BaBiO3 (R-3): calculated and measured properties

### Volume
| source | value | notes |
|---|---|---|
| expt. | 16.52 Å³/atom | diffraction |
| DFT (r2SCAN) | 18.33 Å³/atom | calculated |